Computed values

| Formula | Space group | Functional | Remark | Result | experiment |
|---|---|---|---|---|---|
| InAuSb2 | Cmmm | TM | doubtful | mean Fermi velocity ⟨v_F⟩ 6.869 10⁵ m/s | - |
| FeSi | Pm-3m | DFT-PBEsol | - | mean Fermi velocity ⟨v_F⟩ 1.595 10⁵ m/s; Voigt–Reuss–Hill shear modulus 124.0 GPa; modulus of elasticity (Hill average) 321.1 GPa; elastic constant C11 464.9 GPa; elastic constant C12 157.8 GPa; elastic constant C44 107.5 GPa | FeSi (P213): shear modulus 116.5 GPa (ultrasonic interferometry with synchrotron X-rays), Young's modulus 312 GPa (polycrystal, 273 K, flexural resonance) |
| ZrHfMo | P3m1 | WC | doubtful | mean Fermi velocity ⟨v_F⟩ 3.309 10⁵ m/s | - |
| Hf2ZnCd | P4/mmm | DFT (LDA) | - | mean Fermi velocity ⟨v_F⟩ 3.722 10⁵ m/s | - |
| Ba2ZnAu | P3m1, trigonal | rSCAN | doubtful | mean Fermi velocity ⟨v_F⟩ 2.434 10⁵ m/s | - |
| La2Ag | I4/mmm, tetragonal | DFT-r2SCAN | - | mean Fermi velocity ⟨v_F⟩ 2.823 10⁵ m/s; Drude plasma energy ħω_p averaged over directions 3.786 eV; basal-plane Drude plasma energy ħω_p 3.817 eV; intraband plasma energy for polarisation parallel to the c axis 3.723 eV; orientation-averaged ρλ product 14.14 10⁻¹⁶ Ω m²; ρ_0λ within the basal plane 14.80 10⁻¹⁶ Ω m² | - |
| Pt2AgZn | P4/mmm, tetragonal | rMS-RPBEl | doubtful | mean Fermi velocity ⟨v_F⟩ 9.301 10⁵ m/s | - |
| L12 Pt3Ag | Pm-3m | HSEsol | - | mean Fermi velocity ⟨v_F⟩ 5.689 10⁵ m/s | - |
| Ca2AgIn | P4/mmm, tetragonal | r²SCAN+SOC | doubtful | mean Fermi velocity ⟨v_F⟩ 5.803 10⁵ m/s | - |
| ScLa2Y | I-4m2, tetragonal | r²SCAN+SOC | - | mean Fermi velocity ⟨v_F⟩ 2.474 10⁵ m/s | - |
| HfZr2Pd | P4/mmm, tetragonal | DFT-r2SCAN | doubtful | mean Fermi velocity ⟨v_F⟩ 3.217 10⁵ m/s | - |
| IrPt3 | Pm-3m, cubic | r²SCAN+rVV10 | doubtful | mean Fermi velocity ⟨v_F⟩ 3.761 10⁵ m/s | - |